Computed values

compound, space group, case, method, remark, result, measured
orthorhombic WTa₂Ge₆, C222, uniaxial [100] strain of -3%, DFT-PBE, -, lattice constant a 4.809 Å; lattice constant b 8.724 Å; lattice constant c 6.790 Å; density 11.44 g/cm³; mean distance to the nearest neighbour 2.656 Å; shortest distance from W to its first shell of neighbours 2.653 Å, -
c-Si, -, -, DFT (LDA), -, calculated band gap 0.51 eV, band gap = 1.12 eV (diamond structure)
hexagonal VAgLi₂O₄, P6̄m2, -, PET-MAD-S 1.6 (machine-learned potential), without LO-TO splitting, highest zone-center phonon 791 cm-1, -
hexagonal VBaS₃, P6₃/mmc, +3% shear deformation between [0001] and [11̄00], optB88-vdW, -, magnetic moment 0.14 μB/atom, -
orthorhombic Mo₃WTe₈, Imm2, -1.5% equibiaxial strain in (010), rev-vdW-DF2, -, volume 24.8 Å³/atom, -
orthorhombic TaGe₂, Pnma, in the MoGe₂ lattice, DFT-PBE, -, calculated band gap 0.00 eV, "unstrained TaGe2 (phase not stated): band gap = 0 eV (metallic, no gap)"
rhombohedral Ge₂SSe, R3̄m, -, DFT-PBE, without LO-TO splitting, highest zone-center phonon 192 cm-1, -
alpha-GaAsO4, P3121, -3% biaxial strain in the (11-20) plane, DFT-PBE, -, strain normal to the (11-20) plane 2.621 %, -
ScGa2AlO6, R3, -, MACE-MPA-0+D3(BJ) (machine-learned potential), -, shear modulus (Hill average) 90.01 GPa; Young's modulus (Hill average) 235.1 GPa; elastic constant C11 351.7 GPa; elastic constant C12 163.9 GPa; elastic constant C13 123.3 GPa; elastic constant C33 306.5 GPa, -
tetragonal BiZnCa₄, P4mm, -, PET-MAD-S 1.6 (machine-learned potential), -, lowest optical phonon at the zone centre (negative if imaginary) 67.37 cm⁻¹, -
TiSnTe4, P2/m, on the lattice of ZrSnTe4, optB88-vdW, -, density of states within about 0.2 eV of the Fermi level 0.602 states/eV per atom, -
zinc-blende CdTe, -, uniaxial [111] strain of -0.5%, bond-order (force field), -, volume 34.0 Å³/atom, unstrained CdTe (F-43m): volume = 34.01 Å³/atom (diffraction)
tetragonal Ni₇FeMn₆, P4/mmm, -1.5% equibiaxial strain in (001), PW91, -, density of states within about 0.4 eV of the Fermi level 0.779 states/eV per atom; spin polarisation near the Fermi level -53.27 %; largest spin moment on one atom 3.664 μB, -
monoclinic HfSiN₂O, Cm, -, DFT-PBE, -, density 5.736 g/cm³; mean distance to the nearest neighbour 1.783 Å; lattice constant a 5.536 Å; lattice constant b 9.875 Å; lattice constant c 5.386 Å; β of the conventional cell 99.73 °, -
orthorhombic HfSrO₃, Imma, +3% equibiaxial strain in (001), HSE06@PBE, -, calculated band gap 5.59 eV, "unstrained HfSrO3 (cubic perovskite, Pm-3m): band gap = 6.1 eV"
hexagonal Al₅W₂N₇, P6̄m2, -, DFT (r2SCAN), -, density of states within about 0.4 eV of the Fermi level 0.203 states/eV per atom, -